First-principles data

CoNiO₃ (space group No. 2) by r²SCAN+U → m_e* (18° from [11−1]) 2.8 m₀, m_e* (18° from [111]) 4.6 m₀, effective electron mass along a direction 18° from [010] 5.4 m₀
C10H6CdN12 (space group I41/amd) by r²SCAN+rVV10 → in-plane (ab) electron effective mass 5.5 m₀, electron mass parallel to the c-axis 14 m₀
Au₂KCs₃O (space group No. 71) by r2SCAN meta-GGA → electron effective mass along the b axis 0.33 m₀, a-axis electron effective mass 0.52 m₀, electron mass parallel to the c-axis 1.8 m₀
Ti₅Mn₃O₁₆ (space group No. 8) by r²SCAN+U → electron effective mass along the b axis 2.4 m₀, electron effective mass at 6° from the a axis 6.7 m₀, electron mass 6° off the ab-plane normal 31 m₀
C₁₂H₁₆O₃S (space group No. 4) by r²SCAN+rVV10 → electron effective mass along the b axis 1.8 m₀
Ga2AlTe3 (space group C2/m) by r²SCAN+rVV10 → electron effective mass along the b axis 0.35 m₀, electron mass 8° off the ab-plane normal 0.39 m₀, electron effective mass at 8° from the a axis 0.83 m₀
Cs₂CdCr₄O₁₄·2H₂O (space group No. 2) by r2SCAN meta-GGA → m_e* (7° from [101]) 21 m₀, m_e* (3° from [10−1]) 32 m₀, electron effective mass m* along a direction tilted 2° from the reciprocal axis b* 40 m₀
CoNiY₂O₆ (space group No. 148) by r²SCAN+U → in-plane (ab) electron effective mass 1.7 m₀, electron mass parallel to the c-axis 0.91 m₀
C17H16ClCuN3O2 (space group P21) by r²SCAN+rVV10 → a-axis electron effective mass 36 m₀
Rb2TiI4F2 (space group C2/m) by r²SCAN+rVV10 → electron effective mass along the b axis 1.1 m₀, m_e* (23° from [101]) 3.7 m₀
Ba2SmMoO6 (space group P-1) by r²SCAN+U → m_e* (2° from [111]) 0.67 m₀, effective mass m_n* for electrons 4° away from the c axis 0.68 m₀
Au₂MgF₈ (space group No. 12) by r²SCAN+rVV10 → electron effective mass along the b axis 0.65 m₀, electron effective mass at 2° from the a axis 1.5 m₀, electron mass 2° off the ab-plane normal 27 m₀
LiBeN (space group P21/c) by r2SCAN meta-GGA → effective mass m_n* for electrons 4° away from the c axis 0.40 m₀, electron mass in a direction 4° away from the perpendicular to the b–c plane 0.68 m₀, electron effective mass along the b axis 0.85 m₀
NiLa₃SiS₇ (space group No. 1) by r2SCAN meta-GGA → effective mass m_n* for electrons 2° away from the c axis 7.7 m₀, m_e* (24° from [11−1]) 48 m₀
C₂₄H₂₄N₂O₁₂ (space group No. 2) by r²SCAN+rVV10 → m_e* (2° from [1−10]) 32 m₀
CoTi₃V₂P₆O₂₄ (space group No. 1) by r²SCAN+U → effective mass of electrons in the [111] direction 7.9 m₀, m_e* (18° from [1−10]) 30 m₀, m_e* (12° from [10−1]) 31 m₀
CdC2O4·3H2O (space group P-1) by r²SCAN+rVV10 → electron mass in a direction 21° away from the perpendicular to the b–c plane 4.3 m₀, m_e* (12° from [101]) 10 m₀, electron effective mass m* along a direction tilted 7° from the reciprocal axis b* 35 m₀
C₄H₆Ag₂F₆O₇S₂ (space group No. 2) by r²SCAN+rVV10 → electron mass in a direction 6° away from the perpendicular to the b–c plane 0.80 m₀, effective electron mass along a direction 3° from [010] 1.1 m₀
Cs2Li2PaSe4 (space group C2/m) by r²SCAN+rVV10 → electron effective mass along the b axis 3.2 m₀, electron mass parallel to the c-axis 12 m₀
Pa₂SrCs₂S₇ (space group No. 139) by r²SCAN+rVV10 → in-plane (ab) electron effective mass 3.0 m₀
Rb6OSe2 (space group P-3m1) by r²SCAN+rVV10 → in-plane (ab) electron effective mass 0.34 m₀, electron mass parallel to the c-axis 0.32 m₀
disilver sulfide (Ag₂S) (space group No. 40) by r2SCAN meta-GGA → electron effective mass along the b axis 0.43 m₀, a-axis electron effective mass 0.47 m₀, electron mass parallel to the c-axis 0.47 m₀ [experimental value: Ag2S (P21/c): electron mass = 0.45 m_e; Ag2S (β): electron mass = 0.23 m_e]
Li2AmBr6 (space group P-31m) by r²SCAN+rVV10 → in-plane (ab) electron effective mass 7.6 m₀, electron mass parallel to the c-axis 4.2 m₀
WPuCsO₆ (space group No. 74) by r2SCAN meta-GGA → electron effective mass along the b axis 12 m₀, electron mass parallel to the c-axis 27 m₀, a-axis electron effective mass 47 m₀
Dy3CoAlS7 (space group P63) by r2SCAN meta-GGA → in-plane (ab) electron effective mass 23 m₀, electron mass parallel to the c-axis 3.0 m₀
Sn₂PaK₃O₆ (space group No. 164) by r2SCAN meta-GGA → in-plane (ab) electron effective mass 1.6 m₀
Li₂BrCl (space group No. 156) by r2SCAN meta-GGA → in-plane (ab) electron effective mass 0.49 m₀, electron mass parallel to the c-axis 0.46 m₀
CuCeNa₂F₈ (space group No. 2) by r2SCAN meta-GGA → a-axis electron effective mass 5.6 m₀
NpAcRb₂Te₄ (space group No. 10) by r²SCAN+rVV10 → electron effective mass along the b axis 0.60 m₀, m_e* (5° from [101]) 0.63 m₀, effective mass of electrons in the [10−1] direction 1.9 m₀
HoNdGeCl₂ (space group No. 156) by r²SCAN+rVV10 → in-plane (ab) electron effective mass 0.22 m₀, electron mass parallel to the c-axis 0.88 m₀
C₂₀H₁₂N₆O₂ (space group No. 14) by r²SCAN+rVV10 → electron effective mass at 5° from the a axis 1.6 m₀, electron effective mass along the b axis 13 m₀, electron mass 5° off the ab-plane normal 21 m₀
C₁₅H₁₁NOS₂ (space group No. 2) by r²SCAN+rVV10 → electron effective mass at 2° from the a axis 2.1 m₀, m_e* (13° from [011]) 18 m₀, m_e* (4° from [01−1]) 36 m₀